Simulation summary

NiPd3GeSi3 (space group Pm) by SevenNet-l3i5 (machine-learned potential) (remark: without LO-TO splitting) => highest phonon wavenumber at q = 0 (without LO–TO splitting) 337 cm^-1
LiAsSe2 (space group Cc) by PET-MAD-S 1.6 (machine-learned potential) => relative energy E_rel (reference: C2/m structure) -8.34 meV per atom
WSSe, sheet, +2% uniaxial strain in its plane, at right angles to a shortest lattice vector by GGA-PBEsol (remark: without LO-TO splitting) => highest phonon wavenumber at q = 0 (without LO–TO splitting) 405 cm^-1
chromium diantimonide (space group Pnn2), -3.6% uniaxial strain along [010] by GGA-PBEsol => maximum first-shell bond length around chromium 2.658 Å, average strain perpendicular to the loading direction 0.889 %
Sn2GeSiO8 (space group Cmmm), -1.5% biaxial strain in the (010) plane by GGA-PBEsol (remark: without LO-TO splitting) => highest phonon wavenumber at q = 0 (without LO–TO splitting) 837 cm^-1
3R-WS2 (space group R3m) by vdW-DF-cx => Hill shear modulus 46.33 GPa, polycrystalline Young's modulus (Hill) 111.5 GPa, c11 248.8 GPa, c12 54.63 GPa, c13 15.25 GPa; vs measured: WS2 (P63/mmc): Young's modulus 302.4 GPa (monolayer)
WMo7N8 (space group P-6m2), -3% uniaxial strain along [1-100] by GGA-PBEsol => average strain perpendicular to the loading direction 0.746 %
W6Ti (space group Fmmm) by GFN1-xTB (tight binding) => mean atomic volume 16.7 Å^3/atom
zinc blende boron monophosphide by PBE+D3(BJ) => mean atomic volume 11.5 Å^3/atom; vs measured: volume 11.68 Å³/atom (diffraction)
ordered Cr2S1.5Se1.5 (space group R3), +0.8% uniaxial strain along [0001] by GGA-PBE => magnetic moment per atom 0.00 μB per atom
Li4BaMgSi2 (space group Pmm2), -2.4% biaxial strain in the (100) plane by r²SCAN (remark: doubtful) => electronic DOS in a window of about ±0.2 eV centered on the Fermi energy 0.101 states/eV per atom
ordered WS1.2Se0.8 (space group Cm), -2.4% biaxial strain in the (001) plane by LDA => reciprocal of the direction-averaged inverse hole effective mass 0.751 m₀
wurtzite aluminium nitride by GGA-PBEsol => softest optical mode frequency at q = 0 (negative if unstable) 235.0 cm^-1
CoRuMoTi3 (space group P4mm), +1% biaxial strain in the (001) plane, other dimensions held by MACE-MPA-0 (machine-learned potential) => strain energy 3.769 meV per atom, half-trace of the in-plane stress tensor (compression negative) 4.052 GPa
ordered Ta0.625Nb0.375C (space group R3m), +1.5% uniaxial strain along [0001] by PET-OMAD-S (machine-learned potential) => mean atomic volume 11.0 Å^3/atom
Cd2MgS3 (space group Cmc21) by GGA-PBEsol => theoretical band-gap energy 1.74 eV
Zn2CdMg3Se6 (space group P3m1), on the lattice of Mg3CdZn2S6 by GGA-PBEsol (remark: without LO-TO splitting) => highest phonon wavenumber at q = 0 (without LO–TO splitting) 388 cm^-1
NiAs-type platinum monobismuthide by LDA => electronic DOS in a window of about ±0.2 eV centered on the Fermi energy 0.467 states/eV per atom, ⟨v_F⟩ 9.138 10⁵ m/s
FeY2O4 (space group Pbca) by r²SCAN => max. atomic spin moment m_s 3.570 μB
Ti2Ni2AlP (space group R3m) by GGA-PBE => mean atomic volume 14.7 Å^3/atom
silicon(IV) oxide (space group Cc), -3% uniaxial strain along [100] by GGA-PBEsol (remark: doubtful) => lattice parameter b 8.795 Å; vs measured: SiO2 (Cc): a = 18.49, b = 4.991 Å (single crystal, single-crystal X-ray diffraction, on the paper's own axes)
nickel (space group I4/mmm) by EAM (force field) => bulk elastic modulus 180 GPa; vs measured: Ni (Fm-3m): bulk modulus 186 GPa (300 K)
tungsten diphosphide (space group C2/m) by GGA-PBEsol => electronic DOS in a window of about ±0.2 eV centered on the Fermi energy 0.272 states/eV per atom
AlB5P6 (space group Amm2), at 2 GPa by PBE+D3(BJ) => maximum first-shell bond length around boron 1.934 Å, (V − V_0)/V_0 -5.711 %
Hf2CN (space group C2), +2.25% biaxial strain in the (001) plane, other dimensions held by PET-OMAD-S (machine-learned potential) => strain energy 20.68 meV per atom, half-trace of the in-plane stress tensor (compression negative) 11.99 GPa
Ti5ZrN6 (space group C2/m) by GGA-PBE => shortest center-to-vertex distance in the N coordination polyhedron 2.099 Å, maximum first-shell bond length around nitrogen 2.224 Å
ordered PbZr0.5Hf0.5O3 (space group Pmm2), +2% biaxial strain in the (001) plane by r²SCAN => strain energy 8.840 meV per atom, half-trace of the in-plane stress tensor (compression negative) 5.105 GPa
PdCoFe2B2 (space group Cm), on the lattice of Fe2CoNiB2 by GGA-PBEsol => electronic DOS in a window of about ±0.2 eV centered on the Fermi energy 0.875 states/eV per atom, near-E_F spin polarization -41.41 %, max. atomic spin moment m_s 1.817 μB
AlBN2 (space group Pmn21) by PBE0@PBE => theoretical band-gap energy 6.24 eV
AlInO3 (space group R3c), +1.5% biaxial strain in the (11-20) plane by PET-MAD-S 1.6+D3(BJ) (machine-learned potential) => mean atomic volume 10.3 Å^3/atom
cadmium tetraphosphide (space group P21/c) by PET-MAD-S 1.6 (machine-learned potential) => E_form -0.13 eV per atom
ReMoS2Se2 (space group P-6m2), +1% biaxial strain in the (0001) plane by r²SCAN+D3(BJ) => lattice constant a 3.228 Å, c 12.58 Å, ρ 7.377 g/cc, mean nearest-neighbor separation 2.466 Å, shortest center-to-vertex distance in the S coordination polyhedron 2.416 Å, maximum first-shell bond length around sulfur 2.416 Å